First-principles data

compound	space group	case	functional	result	experimental value
rhombohedral Na$_{3}$Sn$_{2}$F$_{6}$Cl	R$\bar{3}$c	-	GW (G0W0@r2SCAN)	computed widest gap near the Fermi level 5.538 eV; computed gap between filled and empty levels 5.538 eV	optical gap = 3.88 eV (UV-vis-NIR diffuse reflectance edge)
monoclinic Mg$_{2}$Cd$_{3}$Se$_{3}$Te$_{2}$	Cm	-	HSE06 hybrid DFT	computed widest gap near the Fermi level 1.245 eV; computed gap between filled and empty levels 1.245 eV	-
UB2O6	-	Be substituting for B in a sheet, 1 in 6	HSE06 hybrid DFT	computed widest gap near the Fermi level 3.339 eV; net spin moment of the cell 1 μB; largest spin moment on one atom 0.432 μB	-
orthorhombic Cs$_{3}$ReO$_{4}$ (cesium rhenium oxide)	Imm2	-	DD-r2SCANH	computed widest gap near the Fermi level 4.464 eV; computed gap between filled and empty levels 4.464 eV	-
rhombohedral InAl$_{3}$Sb$_{4}$ (indium aluminum antimonide)	R3m	Sb-site Si (site 1 of 4), 6.25% Si	r2SCAN meta-GGA	computed widest gap near the Fermi level 1.063 eV; computed gap between filled and empty levels 0.000 eV	-
triclinic Cd$_{3}$Hg$_{2}$STe$_{4}$	P1	-	HSEsol	computed widest gap near the Fermi level 0.727 eV; computed gap between filled and empty levels 0.727 eV	-
monoclinic YLuO$_{3}$ (yttrium lutetium oxide)	Cm	-	DFT (PBEsol)	computed widest gap near the Fermi level 3.980 eV; computed gap between filled and empty levels 3.980 eV	-
Ga8P3As5	Cm	-	HSE06 hybrid DFT	computed widest gap near the Fermi level 1.849 eV; computed gap between filled and empty levels 1.849 eV	-